CaFe4Sb12 skutterudite | GGA-PBE | average volume per atom 22.9 Å³ per atom
Hg2Zn3S3Se2 in R3m | Stillinger-Weber (force field) | average volume per atom 22.9 Å³ per atom
KCoPbO4 in Pnma | PBE+U | average volume per atom 17.7 Å³ per atom
Ba2TiOF6 in Cc, +1.5% uniaxial strain along [010] | GGA-PBEsol | average volume per atom 15.3 Å³ per atom; vs experiment: unstrained Ba2TiOF6 (Cc): volume = 15.49 Å³/atom (diffraction)
Mg2Pb4S5Se in P3m1 | GGA-PBE | average volume per atom 31.8 Å³ per atom
Cd2ZrTiO4S2 in I4mm | GGA-PBE | average volume per atom 16.6 Å³ per atom
Ce3In intermetallic in Pm-3m, +1.5% equibiaxial strain in (110) | PET-OMat-S (machine-learned potential) | average volume per atom 29.0 Å³ per atom
calcium manganese cobalt oxide Ca2MnCoO6 in P4/mmm | GGA-PBEsol | average volume per atom 10.2 Å³ per atom
HfZrAs3Se in P4mm, +1% equibiaxial strain in (110) | PET-OMat-S (machine-learned potential) | average volume per atom 19.8 Å³ per atom
beta-Si3N4, +0.5% equibiaxial strain in (10-10) | GFN1-xTB (tight binding) | average volume per atom 11.4 Å³ per atom; vs experiment: unstrained Si3N4 (P63/m): volume = 10.39 Å³/atom (150 K, diffraction)
InSb-I, +2% equibiaxial strain in (111) | GGA-PBEsol | average volume per atom 35.5 Å³ per atom; vs experiment: unstrained InSb (F-43m): volume = 33.98 Å³/atom (diffraction)
Ta in Im-3m, +3% biaxial strain in the (110) plane | r²SCAN | average volume per atom 18.6 Å³ per atom; vs experiment: unstrained Ta (Im-3m): volume = 18.06 Å³/atom (diffraction)
L10 NiFe in P4/mmm, at 10 GPa | EAM (force field) | average volume per atom 10.0 Å³ per atom; vs experiment: NiFe (P4/mmm) at ambient pressure: volume = 11.49 Å³/atom (diffraction)
LiBiSe2 in R-3m | PET-OMat-S (machine-learned potential) | average volume per atom 24.6 Å³ per atom
yttrium indium nitride Y3InN4 in R-3m, -0.8% uniaxial strain parallel to [0001] | LDA | average volume per atom 13.5 Å³ per atom
Zn2SSe in P-4m2, +3% equibiaxial strain in (100) | PET-MAD-S 1.6 (machine-learned potential) | average volume per atom 22.0 Å³ per atom